DFT results

Experiment gives CuAgO2 (R-3m) a volume of 12.39 Å³/atom (diffraction). Calculations on CuAgO₂ (space group P6₃/mmc) with r2SCAN yield a volume of 11.7 Å³/atom. Calculations on BiIn₅Ce₂ (space group I4/mmm) with r2SCAN yield a volume of 26.9 Å³/atom. With r2SCAN+U, we obtain for VWF6 (space group R-3) a volume of 13.6 Å³/atom. Calculations on MnZn2As2 (space group Pmm2) with r2SCAN+rVV10 yield a volume of 20.0 Å³/atom. With r2SCAN, we obtain for Rh₅MnTi₂Sc₂ (space group R-3m) a volume of 15.4 Å³/atom. With PBE, we obtain for AuTi₃O (space group Pm-3m) a volume of 14.1 Å³/atom. Calculations on BiKF₄ (space group I4₁/amd) with PBE yield a volume of 16.9 Å³/atom. With r2SCAN+rVV10, we obtain for InYBa₂S₅ (space group Cmc2₁) a volume of 26.5 Å³/atom. Calculations on GdYSe2S (space group Cmcm) with r2SCAN+rVV10 yield a volume of 24.7 Å³/atom. With r2SCAN, we obtain for SnInIr (space group Fddd) a volume of 20.1 Å³/atom. With r2SCAN, we obtain for TaTiMn₂O₆ (space group R3) a volume of 11.2 Å³/atom. Calculations on LuMg2In (space group P4/mmm) (no spin) with r2SCAN yield a volume of 23.2 Å³/atom. Calculations on BeSbF₅ (space group Pnma) with r2SCAN+rVV10 yield a volume of 14.1 Å³/atom. Calculations on K₄GeSe₄ (space group P-43m) with HSEsol yield a volume of 31.9 Å³/atom. Calculations on Mn₅Cu₄F₁₈ (space group C2) with r2SCAN yield a volume of 12.1 Å³/atom. Experimentally, GaSc (Cmcm) has a volume of 19.98 Å³/atom (diffraction). With PBE, we obtain for CrB-type GaSc a volume of 20.2 Å³/atom.